How well do first-principles methods describe meridianiite (MgSO4·11H2O)?

Volume: calculated: r2SCAN+rVV10 8.65 Å³/atom | experiment: 8.99 Å³/atom (4 K, diffraction); 8.97 Å³/atom (110 K, diffraction); 8.99 Å³/atom (5 K, diffraction); 9.06 Å³/atom (250 K, diffraction)